Within SevenNet-0 (machine-learned potential), monoclinic O$_{7}$Sn$_{2}$Ta$_{2}$ in C2/m is found to have a volume per atom of 14.2 Å^3/atom. Experiment gives O7Sn2Ta2 (Fd-3m) a volume of 13.04 Å³/atom (diffraction).
monoclinic InNbO$_{4}$ in P2/c (ε$_{biax}$ = +2% in the (001) plane) was studied in MGGAC (remark: doubtful), where its conduction-band effective mass equals 1.66 m₀.
MgZrAg in P4/nmm was studied in HISS, where its volume per atom equals 20.7 Å^3/atom.
Ti3Ag2Al in P4/mmm was studied in TM, where its DOS within ~0.2 eV of E$_{F}$ equals 1.147 states/eV per atom.
Within SevenNet-l3i5 (machine-learned potential), tetragonal CaPb$_{2}$Te$_{3}$ in I4/mmm (remark: without LO-TO splitting) is found to have an ω$_{max}$(Γ) of 136 cm⁻¹.
monoclinic Cl$_{4}$K$_{2}$RbTl in P2/m was studied in r2SCAN (remark: doubtful), where its orientationally averaged effective hole mass (harmonic average) equals 1.828 m₀.
Within HSE06, cubic AgTi in Pm$\bar{3}$m is found to have a volume per atom of 17.7 Å^3/atom. In experiments on AgTi (P4/mmm), the volume is 17.17 Å³/atom (diffraction).
Within HISS, orthorhombic AlAu$_{4}$GaY$_{6}$ in Cmmm is found to have a DOS within ~0.4 eV of E$_{F}$ of 0.391 states/eV per atom.
Within v2-sregTM, hexagonal CoGe$_{2}$Ir$_{3}$ in P$\bar{6}$m2 (at a pressure of 8 GPa) is found to have a calculated energy band gap of 0.00 eV.
monoclinic Se$_{7}$Ta$_{2}$TeTi$_{2}$ in Pm (ε$_{biax}$ = -1% in the (001) plane) was studied in LDA, where its DOS within ~0.4 eV of E$_{F}$ equals 0.464 states/eV per atom.
Sc4Te3Se in Cmmm was studied in PBEsol, where its volume per atom equals 23.3 Å^3/atom.
Ca2HfSe4 in I4/mmm was studied in HSEsol, where its calculated minimum vertical band gap equals 0.930 eV.
Within PBEsol, Ti2Co3Ga in R-3m is found to have an incompressibility of 204 GPa.
As2Se3 in C2/m (+2% uniaxial strain along [010]) was studied in rev-vdW-DF2, where its volume per atom equals 24.1 Å^3/atom. Measurements on unstrained As2Se3 (C2/m) find a volume of 23.13 Å³/atom (diffraction).
orthorhombic Lu$_{2}$O$_{5}$Se in Aem2 was studied in PBEsol (remark: doubtful: it includes the strain energy of another functional's geometry), where its enthalpy of formation equals -2.51 eV per atom.
Co2Pt7 in P-31m was studied in SevenNet-0 (machine-learned potential) (remark: without LO-TO splitting), where its ω$_{max}$(Γ) equals 177 cm⁻¹.
Within HSE06+D3, monoclinic O$_{4}$Ru in C2/c (ε$_{biax}$ = -2% in the (001) plane) is found to have a maximum first-shell bond length around oxygen of 1.670 Å and an out-of-plane strain ε$_{⊥}$ for the (001) orientation of 0.948 %.
rhombohedral Al$_{7}$Bi$_{2}$PSb$_{4}$ in R3m was studied in PET-OMAD-S (machine-learned potential), where its elastic tensor component C$_{44}$ equals 23.45 GPa, its Poisson's ratio ν$_{H}$ in the Hill approximation equals 0.279, its longitudinal wave velocity of the polycrystalline aggregate equals 4.254 km/s, its polycrystalline transverse sound velocity equals 2.354 km/s and its elastic-constant Debye temperature T$_{D}$ equals 255.6 K.
cubic Cu$_{3}$O$_{12}$Si$_{4}$Sr in Im$\bar{3}$ was studied in PBEsol+SOC, where its net magnetic moment μ equals 0.15 Bohr magnetons per atom.
tetragonal CSe$_{2}$ in P4$_{2}$/mnm (at 4 GPa, starting from the P42/mnm structure) was studied in rVV10, where its calculated energy band gap equals 1.03 eV.
MnRh2Sb in I4/mmm was studied in HSE06, where its DOS within ~0.2 eV of E$_{F}$ equals 0.256 states/eV per atom, its spin polarization near the Fermi level equals 15.83 % and its largest atomic spin magnetic moment equals 4.296 μ_B.
tetragonal Ge$_{2}$NiRu$_{2}$ in P4/mbm (at a pressure of 5 GPa) was studied in PET-OMat-S (machine-learned potential), where its volume per atom equals 13.8 Å^3/atom.
Within HSE06+D3, monoclinic C$_{6}$H$_{14}$Se$_{5}$ in C2 (at a pressure of 3 GPa) is found to have a calculated energy band gap of 3.85 eV.
Within GAM, NiO2 in Fm-3m (remark: doubtful: it includes the strain energy of another functional's geometry) is found to have a total-energy difference E − E_P$\bar{3}$m1 of 387.5 meV per atom.
Within r2SCAN, chalcopyrite ZnSnAs2 in I-42d (+1.5% biaxial strain in the (001) plane) is found to have a volume per atom of 25.7 Å^3/atom. In experiments on unstrained ZnSnAs2 (I-42d), the volume is 25.04 Å³/atom (diffraction).
W6Cu7 in R-3m (+3% uniaxial strain along [1-100]) was studied in HSE06, where its DOS within ~0.4 eV of E$_{F}$ equals 0.448 states/eV per atom.
Within PBEsol, tetragonal BaNb$_{5}$O$_{8}$ in P4/m (+1.5% (001) biaxial strain, out-of-plane dimension fixed) is found to have a DOS within ~0.4 eV of E$_{F}$ of 0.201 states/eV per atom, an E$_{strain}$ of 7.437 meV per atom and a ⟨σ$_{∥}$⟩ (tension positive) of 5.956 GPa.
Within r2SCANh, triclinic As$_{2}$CdCoMgO$_{8}$ in P1 is found to have a net magnetic moment μ of 0.23 Bohr magnetons per atom.
monoclinic O$_{4}$Rb$_{4}$Ru in C2/m was studied in r2SCAN, where its net magnetic moment μ equals 0.22 Bohr magnetons per atom.
Within r2SCAN, orthorhombic ordered Ta$_{0.75}$Nb$_{0.25}$ in Cmcm is found to have a cell length a of 6.629 Å, a unit-cell parameter b of 9.336 Å, a unit cell dimension c of 4.675 Å, a volumetric mass density of 14.59 g/cm³ and a mean nearest-neighbour distance of 2.848 Å.
M-EuO$_{4}$Ta was studied in mBEEF, where its net magnetic moment μ equals 1.00 Bohr magnetons per atom.
monoclinic MnNbS$_{4}$ in P2/m (fixed NbWS$_{4}$ cell) was studied in LDA, where its net magnetic moment μ equals 0.31 Bohr magnetons per atom.